Calculated properties

* ordered Co2Ga0.5Al0.5Sn [Pmmm]: PBEsol+SOC density of states within about 0.2 eV of the Fermi level 0.435 states/eV per atom, largest spin moment on one atom 0.653 μB, largest orbital moment on one atom, in size 0.033 μB
* Ir7Fe [Fm-3m], pressurized to 5 GPa: PBEsol+DMFT (remark: not the ground state) largest lasting moment of a d shell in the paramagnet 1.426 μB, largest instantaneous moment of a d shell 2.263 μB, mass enhancement of the quasiparticles 1.468
* Zn4Cd2SOTe4 [C2]: r2SCAN mean electron effective mass 0.10 electron masses
* yttrium(III) nitride [P6_3/mmc]: r2SCAN volume 17 Å³ per atom [experiment: YN (Fm-3m): volume = 14.65 Å³/atom (diffraction)]
* AlPt [P3m1]: WC density of states within about 0.2 eV of the Fermi level 0.384 states/eV per atom
* BiLi4RbCsSb [Pmm2], pressurized to 4 GPa: HSE06 longest distance from Rb to its first shell of neighbours 3.845 Å, change in volume -16.20 %
* AgAuTi4 [P4/mmm]: EAM (force field) (remark: doubtful: it relaxed to a cell whose proportions differ from the given one's by over 8%) bulk modulus 104 GPa
* PbLaSbO6 [P312], -1% biaxial strain parallel to (11-20): PBEsol energy relative to the unstrained cell 1.485 meV/atom, mean in-plane stress, positive in tension -1.616 GPa
* W3N2 [R-3c]: MACE-MPA-0 (machine-learned potential) (remark: doubtful: it relaxed to a cell whose proportions differ from the given one's by over 8%) volume 11 Å³ per atom
* AlGa2N2P [P3m1]: MACE-MPA-0 (machine-learned potential) elastic constant C44 51.53 GPa, Poisson's ratio (Hill average) 0.286, Vickers hardness (empirical estimate) 8.340 GPa, longitudinal speed of sound in a polycrystal 6.430 km/s, transverse speed of sound in a polycrystal 3.520 km/s, elastic Debye temperature 484.9 K
* ordered FrMnBr0.5Cl2.5 [Amm2]: LDA+U (remark: not the ground state) largest spin moment on one atom 4.598 μB
* Sc2RuPt [P4/mmm]: LDA density of states within about 0.2 eV of the Fermi level 0.260 states/eV per atom
* Sn3SbO4F3 [R3]: PBEsol elastic constant C13 7.38 GPa, elastic constant C33 94.15 GPa, elastic constant C44 5.43 GPa, Poisson's ratio (Hill average) 0.321, longitudinal speed of sound in a polycrystal 2.240 km/s, transverse speed of sound in a polycrystal 1.151 km/s
* Ga3Sc2La [P4/mmm], +0.8% biaxial strain parallel to (001): r2SCAN strain normal to the (001) plane -0.780 %
* HgSe [Pnma], -1.5% biaxial strain in the (100) plane: r²SCAN+D3(BJ) lattice constant a 8.549 Å, lattice constant b 4.100 Å, lattice constant c 6.225 Å, density 8.511 g/cm³, mean distance to the nearest neighbour 2.557 Å, shortest distance from Se to its first shell of neighbours 2.557 Å [experiment: unstrained HgSe (F-43m): density = 8.25 g/cm³ (300 K)]
* BiSbSTeSe [Cm], -1% biaxial strain in the (100) plane: PET-OMat-S+D3(BJ) (machine-learned potential) (remark: without LO-TO splitting) highest zone-center phonon frequency 240 cm⁻¹
* bismuth oxyselenide [I4/mmm]: LDA volume 18 Å³ per atom [experiment: volume = 18.49 Å³/atom (diffraction)]
* α-cristobalite GeO2 [P41212], +1.5% uniaxial strain along [100]: HSE06 computed band gap 5.5 eV [experiment: unstrained GeO2 (rutile, P42/mnm): band gap = 4.68 eV]
* Ti10AlGa [C2/m]: r2SCAN volume 17 Å³ per atom
* NiRu2W [P4/mmm], -1% uniaxial strain parallel to [001]: r2SCAN mean transverse strain 0.394 %
* boron monophosphide [Fm-3m]: optB88-vdW density of states within about 0.2 eV of the Fermi level 0.383 states/eV per atom, mean Fermi velocity 11.05 10⁵ m/s
* CoNi3Ag2 [P2/m]: MS-B86bl density of states within about 0.2 eV of the Fermi level 0.691 states/eV per atom, spin polarisation near the Fermi level -55.75 %, largest spin moment on one atom 2.045 μB
* CdB2PbO6 [R-3], +1.2% biaxial strain parallel to (10-10): PBEsol (remark: without LO-TO splitting) highest zone-center phonon frequency 1206 cm⁻¹
* CdPb3Te4 [Pmmm], -2% biaxial strain parallel to (001): r2SCAN (remark: without LO-TO splitting) highest zone-center phonon frequency 116 cm⁻¹